compound; symmetry; system; theory; volume [Å³/atom]; measured
SrLaGaO₄; I4mm; -1.5% biaxial strain in the (110) plane; DFT (PBEsol); 12.9; -
NaCl-type SnSe; -; -; r2SCAN meta-GGA; 27.2; volume 27.27 Å³/atom (diffraction)
CSiO₄; I4̄; -; MACE-MPA-0 (machine-learned potential); 10.8; -
FeReS₄; P2/m; -; DFT (PBE); 15.1; -
Mg2Cd3ZnTe6; C222; +0.5% uniaxial strain along [100]; PET-OMAD-S (machine-learned potential); 32.9; -
α-quartz SiO₂; P3₂21; -; non-SCC DFTB (tight binding); 12.3; volume 12.57 Å³/atom (diffraction)
CdZnO₂; P3m1; -; PBE+D4; 14.3; -
Li₂Sc₂SiGe₃O₁₂; P1; -; rigid-ion Morse (force field); 12.0; -